Calculated properties

r2SCAN+rVV10 gives Au2Hf (I4/mmm) an electronic density of states near the Fermi level (within about 0.2 eV) of 0.478 states/eV per atom and a mean Fermi speed of 3.258 10⁵ m/s.
DSH gives CuNa2RbO2 (I4/mmm) (constrained to the CsNa2CuO2 lattice) a computed E_g (direct) of 5.826 eV.
GAM predicts that AgRbCs4O2Te (P4/mmm) has a m_e* of 0.42 m0.
PBEsol predicts that Si2Ge3C (Cm) (remark: without LO-TO splitting) has a top zone-centre optical mode of 716 1/cm.
PBEsol+D3(BJ) predicts that I3F (Cmc2_1) has a directional harmonic mean hole mass ⟨1/m_h*⟩⁻¹ of 1.151 m0.
rev-vdW-DF2 gives In2AgSbTe2 (I-4m2) (remark: without LO-TO splitting) a top zone-centre optical mode of 170 1/cm.
Experiment gives Sn2Ir (Fm-3m) a volume of 21.22 Å³/atom (diffraction). optB86b-vdW gives Sn2Ir (Fm-3m) an atomic volume of 22 Å³ per atom.
Hartree-Fock gives CaS3 (Aea2) (remark: doubtful: it relaxed to a cell whose proportions differ from the given one's by over 8%) a maximum zone-centre phonon frequency ω_max of the modelled cell of 586.5 1/cm.
rSCAN predicts that PdHfBa2O6 (Fm-3m) has an atomic volume of 14 Å³ per atom.
SevenNet-0 (machine-learned potential) gives HgK2Se (Fm-3m) (remark: without LO-TO splitting) a top zone-centre optical mode of 111 1/cm.
PBEsol gives ordered AgIn0.5Ga0.5Se0.5Te1.5 (P1) (under 6 GPa) (remark: without LO-TO splitting) a top zone-centre optical mode of 260 1/cm.
When CuCaGe (Pna21) is measured, the volume is 19.46 Å³/atom (diffraction). r2SCAN predicts that CuCaGe (P6_3/mmc) (remark: doubtful: it relaxed to a cell whose proportions differ from the given one's by over 8%) has an atomic volume of 21 Å³ per atom.
PBEsol predicts that ordered MnAlSi0.25Ge0.75 (I4mm) has an atomic volume of 14 Å³ per atom.
PBEsol gives BeCd6S7 (R3m) (remark: doubtful) a mean electronic dielectric constant ε_∞ of 6.239 and a mean long-wavelength refractive index of 2.498.
HSE06 predicts that Mn2FeSi (F-43m) (remark: not the ground state; doubtful) has an elastic constant C11 of 2.46 GPa, an elastic constant C12 of 114.1 GPa and an elastic constant C44 of -81.05 GPa.
HSE06 gives CaHfO3 (calcium hafnate) (C2/m) a computed E_g (direct) of 5.276 eV.